Calculated properties

AgMo2O7 (P21) / r2SCAN+U / mean atomic volume 16.1 Å³/atom
CdZnTe2 (R3m), point defect As_Te / the study of a defect (r2SCAN, against HSE06's band edges) / ΔHf of the defect at EF = E_VBM + Eg/2 in its most favorable growth limit 0.31 eV
Nd5CSe4 (C2/m), (10-1) face / DFT-r2SCAN (remark: on (10−1), N next to Nd, H to C and Nd) / NH3 dissociation barrier relative to the adsorbed molecule at the r2SCAN level 0.58 eV / ETS for NH3 dissociation in r2SCAN -0.29 eV
cadmium tin arsenide (P-4m2) / r2SCAN+rVV10 / shear modulus 25 GPa / E 65 GPa [experiment: CdSnAs2 (I-42d): Young's modulus 75.3 GPa]
LaSc4As5 (I4/m) / DFT-r2SCAN / mean atomic volume 22.5 Å³/atom
calcium metaborate(I) / r2SCAN+rVV10 / calculated density 2.76 g/cm^3 / E_hull (compound itself excluded from the hull) 26 meV per atom / atomization energy per atom 6.69 eV/atom [experiment: density 2.7 g/cm³ (orthorhombic)]
RePt (P63/mmc) / DFT-r2SCAN / compression modulus 345 GPa
Rb2Sr8Te9 (R-3m) / vdW-DF-cx / formation energy -1.61 eV/atom
CsGaSe3 (R-3) / DFT-HSE06 / calculated smallest direct band-gap energy Eg,dir 2.68 eV [experiment: CsGaSe3 (monoclinic, one-dimensional chains with diselenide units, P21/c): band gap 2.17 eV (powder, UV/vis diffuse reflectance)]
MnW6ReSe16 (Amm2) / r2SCAN+rVV10 / mean atomic volume 20.7 Å³/atom
spinel LiTi2O4, (100) face / DFT-r2SCAN / H2S adsorption energy ΔE_ads in the molecular state from r2SCAN -0.55 eV
ZrRhAs (Pnma) / DFT-r2SCAN / calculated VBM–CBM gap 0.00 eV
Be2OS (I-42d) / DFT-r2SCAN / mean atomic volume 10.2 Å³/atom
K2AgSbS3 (P213), (100) face / r2SCAN+rVV10 / γ_surf 0.35 J/m2
HfNi (Pnma) / r2SCAN, from the Fermi surface / ⟨ħω_p⟩ 3.31 eV
Ti4Au4C3 (P4/mmm), (001) face / DFT-r2SCAN / F adsorption energy (r2SCAN) -0.47 eV